First-principles data

Formula; Space group; System; measured; Method; Remark; Result
ZrRh2Li; P4/mmm; -; -; SOGGA11; -; lowest q = 0 optical phonon frequency ν_opt (minus sign if imaginary) 109.4 1/cm
SrMgSi; Pnma; -; -; optPBE-vdW; doubtful: the gap is so narrow that the bands may be crossed or inverted; theoretical bandgap 0.1 eV
Ag5Sn; R32; +2.4% biaxial strain in the (10-10) plane; -; r²SCAN; -; volume per atom 19 A^3/atom
K2CaCdSb2; P-4m2; -; -; HISS; -; volume per atom 35 A^3/atom
GeS2; I-42d; -; GeS2 (P21/c): formation enthalpy -125 kJ/mol, or -0.431 eV per atom (at 298 K, by fluorine bomb calorimetry); r²SCAN; -; formation energy from the elements -0.4 eV/atom
Rb3WO3F3; R3; +3% shear strain between [1-100] and [11-20]; -; HSE06+BSE; -; "binding energy Eb of the lowest-energy direct exciton 3.292 eV; optical gap (lowest bright exciton) 4.318 eV; 589 nm refractive index with excitonic contributions included 1.675"
RbKAu2C4; I4/mmm; -; -; r²SCAN; -; "average electronic part of the relative permittivity 3.831; static refractive index n(0) averaged over directions 1.957; optical birefringence (extraordinary minus ordinary) 0.840"
WCo3Al2; P4/mmm; -; -; HSE; -; bulk modulus 244 GPa
LaYInCd; F-43m; -; -; HSE; -; formation energy from the elements -0.5 eV/atom
PbAg2SiSTe3; Cm; -; -; MACE-MPA-0 (machine-learned potential); -; formation energy from the elements -0.2 eV/atom
MgScTi; I4mm; -; -; GGA-PBEsol; without LO-TO splitting; maximum zone-center phonon frequency (no LO-TO splitting) 255 1/cm
GeS; P3m1; +2% biaxial strain in the (0001) plane, other dimensions held; -; r2SCAN+rVV10; -; "mean nearest-neighbor separation 2.435 Å; distance from germanium to the closest atom in its first coordination shell 2.435 Å; longest Ge–X distance (X = first-shell neighbor) 2.435 Å"
double perovskite Sr2AlTaO6; Fm-3m; -; -; GGA-PBEsol; -; theoretical bandgap 3.7 eV
Ba2GaO3Cl; P4/nmm; -; -; r2SCAN+D3(BJ); -; "lowest q = 0 optical phonon frequency ν_opt (minus sign if imaginary) 42.12 1/cm; average electronic part of the relative permittivity 3.911; static refractive index n(0) averaged over directions 1.978; optical birefringence (extraordinary minus ordinary) -0.067"
NiZrF6; Fm-3m; +0.75% biaxial strain in the (001) plane; -; r²SCAN; -; volume per atom 16 A^3/atom
KGaTe2; I4/mcm; -; -; r²SCAN; without LO-TO splitting; maximum zone-center phonon frequency (no LO-TO splitting) 227 1/cm
Ca2LaS3; P-3m1; -; -; r²SCAN; -; formation energy from the elements -2.4 eV/atom
MgCd4Se3S2; C2; -; -; GGA-PBEsol; -; volume per atom 26 A^3/atom
MgCdTe2; Pm; -; -; r2SCAN+D3(BJ); -; theoretical bandgap 1.8 eV
Pt5ZnAl2; Cmmm; -; -; HSE; doubtful: it includes the strain energy of another functional's geometry; formation energy from the elements -1.0 eV/atom
RhAu; I4_1/amd; on the lattice of RhPt; -; HSE; -; theoretical bandgap 0.0 eV
MgBe2S3; Cc; -; -; PET-OMat-S (machine-learned potential); -; volume per atom 17 A^3/atom
Sc2Rh4Cu2B; I4/mmm; -; -; GGA-PBEsol; without LO-TO splitting; maximum zone-center phonon frequency (no LO-TO splitting) 623 1/cm
Ga4BP4Sb; R3m; at 12 GPa; -; HSE; -; theoretical bandgap 0.0 eV
Ba3GeSe5; I4/mcm; -; -; MACE-MPA-0+D3(BJ) (machine-learned potential); -; bulk modulus 34 GPa
LaGa3; Pmmn; -; -; GGA-PBEsol; -; volume per atom 21 A^3/atom
Na2CN2; C2/m; -; -; GGA-PBEsol; without LO-TO splitting; maximum zone-center phonon frequency (no LO-TO splitting) 2030 1/cm
Cu2NbAs2; P-3m1; -; -; r2SCAN+D3(BJ)+SOC; -; formation energy from the elements -0.2 eV/atom
La2NiP2; I4/mmm; +1.5% biaxial strain in the (100) plane; -; MS2; -; near-Fermi-level density of states (DOS, window half-width ≈ 0.2 eV) 0.267 states/eV per atom
CuAgGa2Se2Te2; P1; -; -; GGA-PBEsol; -; bulk modulus 58 GPa
SrCuSb; P-6m2; on the lattice of SrPtSb; -; LDA; -; "near-Fermi-level density of states (DOS, window half-width ≈ 0.2 eV) 0.223 states/eV per atom; mean Fermi speed 3.650 10⁵ m/s"
LuAuF6; R-3; on the lattice of YAuF6; -; r²SCAN; doubtful: it relaxed to a cell whose proportions differ from the given one's by over 8%; near-Fermi-level density of states (DOS, window half-width ≈ 0.2 eV) 1.041 states/eV per atom